formula; symmetry; case; functional; computed bandgap [eV]; expt.
Ba2Cu2Cd2S5; C2/m; -; HSE06 hybrid DFT; 2.16; band gap = 2.21 eV (UV-vis diffuse reflectance)
V3WRu2; -; (010) film, about 13 Å thick ({110} on the underlying cubic axes), with Co for the outermost Ru; r2SCAN meta-GGA; 0.00; -